Within LAK, SiGe5N8 [Pm, monoclinic] (+3% biaxial (001) strain at constant perpendicular cell length) is found to have a computed smallest direct gap of 2.714 eV.
NaCl-type LaN (+1.2% [001] uniaxial strain) was studied in GGA-PBEsol, where its volume equals 18.2 Å³ per atom. Experiment gives unstrained LaN (Fm-3m) a volume of 18.62 Å³/atom (diffraction).
Within MACE-MPA-0 (machine-learned potential), RhNi2Al6 [C2/m] (at 15 GPa) is found to have a volume of 14.4 Å³ per atom.
Within LDA, InScN2 [P3m1, trigonal] is found to have a lowest optical phonon at the zone centre (negative if imaginary) of 123.6 cm⁻¹.
LaGaIn2O6 [R3] was studied in HSE, where its computed smallest direct gap equals 3.511 eV.
Si4C3Ge [Pm] (-1% biaxial strain in the (001) plane) was studied in LDA, where its density of states within about 0.2 eV of the Fermi level equals 0.119 states/eV per atom.
Within GGA-PBE, Tl3ClBr2 [P-6m2, hexagonal] (applied [0001]–[1-100] shear of +1.12%) is found to have a computed band gap of 1.84 eV.
Fe3Co2Ni7 [Pmm2, orthorhombic] was studied in GGA-PBEsol, where its volume equals 10.6 Å³ per atom.